{"formula": "BaSrMgTeO6", "sg": "F-43m, cubic", "xc": "DFT (r2SCAN)", "volume [Å³ per atom]": 13}
{"formula": "Ba(N3)Cl", "sg": "P21/m, monoclinic", "xc": "DFT (r2SCAN)", "volume [Å³ per atom]": 19}
{"formula": "Ba2Cu2HfS5", "sg": "C2/m, monoclinic", "xc": "DFT (r2SCAN)", "volume [Å³ per atom]": 22}
{"formula": "BaCuP", "sg": "P-6m2", "xc": "DFT (r2SCAN)", "volume [Å³ per atom]": 23}
{"formula": "α-BeSO4", "xc": "DFT (r2SCAN)", "volume [Å³ per atom]": 12, "expt.": "volume = 11.59 Å³/atom (diffraction)"}
{"formula": "Ba2WO3F4", "sg": "Cc, monoclinic", "xc": "DFT (r2SCAN)", "volume [Å³ per atom]": 16, "expt.": "volume = 15.59 Å³/atom (diffraction)"}
{"formula": "NaMnAs", "sg": "P4/nmm", "xc": "DFT (r2SCAN)", "volume [Å³ per atom]": 20, "expt.": "volume = 20.87 Å³/atom (diffraction)"}
{"formula": "BaPt(SO4)2", "sg": "C2/m, monoclinic", "xc": "DFT (r2SCAN)", "volume [Å³ per atom]": 16}